Simulation summary

Calculations on a (101)-oriented surface of tetragonal Na₂LiMg₂In₃ (space group #115) with r2SCAN yield a specific surface energy of 0.45 J/m2.

Calculations on tetragonal Ag₂ZnSiO₄ (space group #82) with HSE06 (remark: or more) yield a smallest HSE06-calculated vertical energy difference between the electron band and the next band near the CB edge of 3 eV.

With r2SCAN, we obtain for rhombohedral Ru₄AlSi₃ (space group #166) (spin-orbit: if heavy) a minimum over directions of the phonon-limited resistivity ρ at 300 K (r2SCAN, with SOC correction if any) of 5.84 micro-ohm cm, a resistivity anisotropy ρ_max/ρ_min (r2SCAN, with any spin-orbit correction) of 1.20, a phonon-limited resistivity at 77 K from the Ziman formula (r2SCAN, including any spin-orbit correction) of 1.00 micro-ohm cm, a (1/ρ)(dρ/dT) of the phonon-limited resistivity at 300 K in r2SCAN with any SOC correction of 0.372 % per K, a Drude momentum relaxation time of electrons at 300 K in r2SCAN, with any spin-orbit coupling correction included of 23.9 fs and an unscreened free-carrier plasma energy (r2SCAN meta-GGA, any SOC correction included) of 5.75 eV.

Calculations on orthorhombic ZnInVO₄F₂ (space group #33) with HSE06 yield a wavenumber of the most intense Raman band calculated with HSE06 of 887 cm⁻¹, a Raman scattering efficiency of the strongest peak above 50 cm⁻¹ (HSE06) of 104.1 10⁻⁹ per cm and steradian, a sum of HSE06 scattering efficiencies of all Raman peaks above 50 cm⁻¹ excluding longitudinal optical phonons of 486.4 10⁻⁹ per cm and steradian, an area of the most intense Raman band as a percentage of the total spectral area (HSE06) of 21 % and a highest Γ-point phonon frequency without LO–TO splitting (HSE06) of 903 cm⁻¹.

With r2SCAN, we obtain for rhombohedral TlGa₈Al₃O₁₇ (space group #160) (spin-restricted) a modulus of rigidity (G) of 57.7 GPa and an elastic modulus (E) of 155 GPa.

Calculations on triclinic LiMg₁₁HgAu₅Al₆O₂₄ (space group #2) with r2SCAN+rVV10 yield a ΔE_f of -2.55 eV atom⁻¹.

Calculations on trigonal Ga₇Hf₈N₈S₂Cl₄ (space group #147) (wavelength: 633, thickness: 10) with r2SCAN+rVV10, for the best-conducting or the mean polarisation yield a lowest plasmon energy for the electric field along the most conductive direction or averaged over directions of 3.08 eV.

As measured, Li3P (hexagonal, P63/mmc) has a density of 1.43 g/cm³. With r2SCAN+rVV10, we obtain for cubic Li₃P (space group #225) a density ρ of 1.66 g/cc, an E_hull (compound itself excluded from the hull) of 33 meV/atom and a cohesion energy of 2.86 eV atom⁻¹.

With r2SCAN, we obtain for a (001)-oriented surface of monoclinic In₂Ga₂Hf₅O₁₆ (space group #12) a specific surface energy of 0.95 J/m2.

With r2SCAN, we obtain for tetragonal Sr₅CaPb₂O₈ (space group #121) a V/N of 17.0 A^3/atom.

When ZrTiO4 (alloy, Pbcn) is measured, the band gap is 3.65 eV (diffuse reflectance at room temperature). Calculations on ZrTiO4 (space group C2/c) with r2SCAN+rVV10 yield a computed band-gap energy of 3.49 eV.

With r2SCAN, we obtain for tetragonal MgAg₂Sb (space group #139) a compression modulus of 72 GPa.

Calculations on tetragonal Zr₂Nb₄In (space group #129) with r2SCAN+rVV10 yield a density ρ of 7.99 g/cc, an E_hull (compound itself excluded from the hull) of 39 meV/atom, a cohesion energy of 6.07 eV atom⁻¹ and a N(E_F) of 1.06 per eV per atom.

With r2SCAN0, we obtain for beta-K2SO4-type Ba₂SiO₄ a computed band-gap energy of 7.55 eV.

With r2SCAN+rVV10, we obtain for elpasolite Cs₂NaBiCl₆ a ΔE_f of -1.94 eV atom⁻¹.

With r2SCAN, we obtain for Pd5Au2In2 (space group Cmcm) a V/N of 16.5 A^3/atom.